DFT results

[r2SCAN+rVV10] CsRb(SH)(SeH) (P2_1): volume = 28.8 Å3/atom
[r2SCAN+rVV10] MgCdSiS4 (I-4): volume = 23.6 Å3/atom
[r2SCAN+rVV10] BaCo3O6 (Cmcm): volume = 12.5 Å3/atom
[DFT-r2SCAN] LuGe7Te2 (P-3m1): volume = 26.3 Å3/atom
[r2SCAN+rVV10] Sc7MoBr12 (R-3): volume = 27.1 Å3/atom
[DFT-r2SCAN] K2HfO3 (Cmcm): volume = 17.7 Å3/atom
[DFT-HSE06] GaAl2As2P (Cmc2_1): volume = 22.1 Å3/atom
[DFT-r2SCAN] V6Rh28Cd7Zn18Si (Cm): volume = 14.2 Å3/atom
[r2SCAN+rVV10] AlIrBr6 (C2): volume = 26.5 Å3/atom
[DFT-r2SCAN] divanadium trioxide (Ia-3): volume = 10.2 Å3/atom [experiment: V2O3 (R-3c): volume = 9.91 Å³/atom (diffraction)]
[r2SCAN+rVV10] BaBeO2 (Cmce): volume = 12.8 Å3/atom
[DFT-r2SCAN] WPt3 (Cm): volume = 15.2 Å3/atom
[DFT-r2SCAN] Co2NiGa (F-43m): volume = 11.5 Å3/atom
[r2SCAN+rVV10] CdBe4Te5 (Imm2): volume = 24.5 Å3/atom
[HSEsol] Ca6N2Te3 (R-3c): volume = 24.2 Å3/atom
[DFT-r2SCAN] CsAl3Ge3O11 (P2_1): volume = 15.6 Å3/atom
[DFT-r2SCAN] Ag20Bi3RhF32 (I-42m): volume = 14.6 Å3/atom
[HSE06+D3] InNHF (P2_12_12_1): volume = 11.0 Å3/atom
[DFT-r2SCAN] YPdAu (I4mm): volume = 20.0 Å3/atom
[r2SCAN+rVV10] Ta12W4InSe7 (P4mm): volume = 18.2 Å3/atom
[DFT-r2SCAN] vanadium(IV) oxide (C2/m): volume = 12.1 Å3/atom [experiment: VO2 (P21/c): volume = 9.84 Å³/atom (diffraction)]
[DFT-r2SCAN] Cu2Al3 (P-3m1): volume = 14.5 Å3/atom
[r2SCAN+U] BaPb2F6 (Pnma): volume = 16.6 Å3/atom
[r2SCAN+rVV10] Zn26SnTe27 (Cm), no spin: volume = 28.6 Å3/atom